Computed values

When ZnWO4 (P2/c) is measured, the static permittivity is 15 (microwave permittivity). HSEsol predicts that wolframite-type ZnWO4 has a static ε_r of 17. BLYP predicts that Ni2ZrAl (Fm-3m) has an enthalpy of formation of -0.6 eV atom⁻¹.